We ran rev-vdW-DF2 on fluorite-type PtAl2 (Fm-3m) and found that its volume is 17.3 Å³/atom. Experiment gives PtAl2 (Fm-3m) a volume of 17.20 Å³/atom (diffraction).
When face-centered cubic Re is calculated with EAM (force field), the volume is 14.8 Å³/atom. When Re (P63/mmc) is measured, the volume is 14.71 Å³/atom (diffraction).
When LiKTe (No. 129) is calculated with WC, the volume is 29.4 Å³/atom. In experiments on LiKTe (P4/nmm), the volume is 30.12 Å³/atom (diffraction).
We ran DFT-PBEsol on hcp Zn (+2.4% biaxial strain in the (0001) plane) and found that its volume is 14.3 Å³/atom. Measurements on unstrained Zn (P63/mmc) find a volume of 15.21 Å³/atom (diffraction).